DFT results

DFT-PBEsol predicts that Zn2Fe3Ge in R-3m has a volume of 13 Å³/atom.
OFR2 predicts that TaAu<sub>3</sub> in Pmmn has a volume of 17 Å³/atom.
HSE06+D3 predicts that elemental nitrogen in C2/m (P = 0.5 GPa) has a volume of 19 Å³/atom.
PET-OMat-S (machine-learned potential) predicts that LiNbCoAl in F-43m (-2.4% uniaxial strain parallel to [110]) has a volume of 13 Å³/atom.
PET-OMat-S (machine-learned potential) predicts that TiTaCo<sub>5</sub>Pt in Pmm2 has a volume of 12 Å³/atom.
Measurements on SrPdSn3 (I4mm) find a volume of 25.77 Å³/atom (diffraction). AM05 gives SrPdSn<sub>3</sub> in I4mm a volume of 26 Å³/atom.
SevenNet-l3i5 (machine-learned potential) predicts that In<sub>3</sub>GaAl<sub>2</sub>As<sub>6</sub> in Cm has a volume of 27 Å³/atom.
optB88-vdW predicts that Ti2S3Te in P3m1 has a volume of 22 Å³/atom.
PET-OMAD-S (machine-learned potential) gives Ta<sub>5</sub>Rh in Cmmm a volume of 17 Å³/atom.
In the lab, C10H6B2F4N4 (C2/m) shows a volume of 11.02 Å³/atom (295 K, diffraction). HSE06+D3 predicts that C10H6B2F4N4 in C2/m has a volume of 11 Å³/atom.
Experiment gives GeI4 (Pa-3) a volume of 42.02 Å³/atom (diffraction). HSE06+D3 gives GeI4 in C2/c a volume of 48 Å³/atom.
DFT-PBEsol predicts that Hf<sub>2</sub>TiO<sub>5</sub> in Cmc2<sub>1</sub> (P = 6 GPa) (remark: doubtful: it relaxed to a cell whose proportions differ from the given one's by over 8%) has a volume of 12 Å³/atom.
In the lab, unstrained C7H9NO2S (P1) shows a volume of 10.14 Å³/atom (295 K, diffraction). SevenNet-0+D3(BJ) (machine-learned potential) gives C7H9NO2S in P1 (+1.5% biaxial strain in the (100) plane) a volume of 9 Å³/atom.
Experimentally, Sc6WO12 (R-3) has a volume of 11.64 Å³/atom (diffraction). DFT-PBEsol gives Sc6WO12 in R-3 a volume of 11 Å³/atom.
BEEF-vdW gives RhIn<sub>2</sub> in Pnma a volume of 21 Å³/atom.
DFT-r2SCAN gives SrAu<sub>4</sub>As<sub>4</sub> in I4/m a volume of 23 Å³/atom.
mBEEF predicts that Nb6ZnBi2 in P-62m has a volume of 19 Å³/atom.
DFT-HSE06 predicts that Pt3Cu2 in R-3m has a volume of 14 Å³/atom.
MACE-MPA-0 (machine-learned potential) gives TaVIr6 in P-6m2 a volume of 15 Å³/atom.
DFT-HSE06 gives MgZrPd<sub>2</sub> in P6<sub>3</sub>/mmc a volume of 18 Å³/atom.
MACE-MPA-0 (machine-learned potential) gives Sn<sub>3</sub>InO in Cmcm a volume of 24 Å³/atom.
DFT-HSE06 predicts that MgY<sub>2</sub>HfO<sub>6</sub> in R-3 has a volume of 13 Å³/atom.
DFT-PBEsol predicts that TiSn3S6Se2 in C2 (at 1 GPa) has a volume of 23 Å³/atom.
Experimentally, unstrained EuCuSF (P4/nmm) has a volume of 16.85 Å³/atom (diffraction). DFT-r2SCAN gives EuCuSF in P4/nmm (+2% uniaxial strain parallel to [001]) a volume of 16 Å³/atom.
DFT-HSE06 predicts that CsHgN<sub>3</sub>O<sub>6</sub> in R3 ((0001) in-plane biaxial strain of -3%) has a volume of 15 Å³/atom.
DFT-HSE06 predicts that HfZr<sub>2</sub>CoNi<sub>2</sub>Al<sub>3</sub> in Amm2 has a volume of 16 Å³/atom.
DFT-HSE06 gives Ta<sub>5</sub>Mo<sub>3</sub>N<sub>8</sub> in Amm2 a volume of 10 Å³/atom.
PET-OMAD-S (machine-learned potential) predicts that TiAlMo<sub>5</sub> in Fmm2 has a volume of 15 Å³/atom.
DFT-r2SCAN predicts that ordered In<sub>0.5</sub>Al<sub>0.5</sub>P<sub>0.75</sub>Sb<sub>0.25</sub> in R3m ((11-20) in-plane biaxial strain of -3%) has a volume of 24 Å³/atom.
DFT-PBEsol gives FeRhPtNi in Pmmm a volume of 13 Å³/atom.
As measured, KInSe2 (C2/c) has a volume of 31.17 Å³/atom (diffraction). DFT-r2SCAN predicts that KInSe<sub>2</sub> in R-3m has a volume of 27 Å³/atom.
r2SCAN+rVV10 predicts that SnC in Imm2 (remark: doubtful: it relaxed to a cell whose proportions differ from the given one's by over 8%) has a volume of 16 Å³/atom.